DFT results

[GGA-PBEsol] HfZrCN (Cm): density ρ = 10.19 g/cm³, average distance from each atom to its closest neighbor = 2.282 Å
[GGA-PBE] BaSrZrRuO6 (Pmmm): density ρ = 6.196 g/cm³, average distance from each atom to its closest neighbor = 2.194 Å, a-axis lattice constant = 4.109 Å, b = 5.769 Å, lattice constant c = 5.803 Å, average nearest-neighbor distance at the 6-coordinate Ru site = 2.020 Å
[GGA-PBEsol] NiCoFeHf (No. 25): density ρ = 11.22 g/cm³, average distance from each atom to its closest neighbor = 2.498 Å, a-axis lattice constant = 3.081 Å, b = 3.162 Å, lattice constant c = 5.347 Å, average nearest-neighbor distance at the 12-coordinate Hf site = 2.723 Å
[GGA-PBEsol] ZrCa2GeO6 (No. 38): density ρ = 4.424 g/cm³, average distance from each atom to its closest neighbor = 1.960 Å, a-axis lattice constant = 7.570 Å, b = 5.674 Å, lattice constant c = 5.942 Å, average nearest-neighbor distance at the 5-coordinate Ca site = 2.444 Å
[GGA-PBE] PbAgGd (No. 194): density ρ = 10.23 g/cm³, average distance from each atom to its closest neighbor = 3.023 Å, a-axis lattice constant = 4.929 Å, lattice constant c = 7.286 Å, average nearest-neighbor distance at the 3-coordinate Ag site = 2.846 Å
[PBE+D3(BJ)] CdI2-type titanium(IV) telluride: density ρ = 6.659 g/cm³, average distance from each atom to its closest neighbor = 2.748 Å, a-axis lattice constant = 3.698 Å, lattice constant c = 6.382 Å, average nearest-neighbor distance at the 3-coordinate Te site = 2.748 Å; vs experimental value: density = 6.28 g/cm³, a = 3.767, c = 6.492 Å (single crystal)
[r²SCAN] SbBPAs (No. 160): density ρ = 5.227 g/cm³, average distance from each atom to its closest neighbor = 2.138 Å, a-axis lattice constant = 3.181 Å, lattice constant c = 25.94 Å, average nearest-neighbor distance at the 4-coordinate Sb site = 3.034 Å
[GGA-PBEsol] CdAg6Li (No. 123): density ρ = 9.559 g/cm³, a-axis lattice constant = 4.058 Å
[GGA-PBE] TiSi3O8 (C2): density ρ = 2.049 g/cm³, average distance from each atom to its closest neighbor = 1.643 Å, a-axis lattice constant = 7.426 Å, b = 7.610 Å, lattice constant c = 7.461 Å, interaxial angle β in the conventional cell = 90.01 degrees
[GGA-PBE] MgPb2Zn3S6 (P4/mmm): density ρ = 5.257 g/cm³, average distance from each atom to its closest neighbor = 2.532 Å, a-axis lattice constant = 3.863 Å, lattice constant c = 17.51 Å, average nearest-neighbor distance at the 6-coordinate Zn site = 2.760 Å
[GGA-PBEsol] AlZrN2 (P-3m1): density ρ = 5.856 g/cm³, average distance from each atom to its closest neighbor = 2.136 Å, a-axis lattice constant = 2.992 Å, lattice constant c = 5.349 Å, average nearest-neighbor distance at the 6-coordinate Zr site = 2.295 Å
[GGA-PBEsol] AgInAsCl (R3m): density ρ = 5.060 g/cm³, average distance from each atom to its closest neighbor = 2.540 Å, a-axis lattice constant = 4.263 Å, lattice constant c = 20.84 Å, average nearest-neighbor distance at the 4-coordinate Ag site = 2.638 Å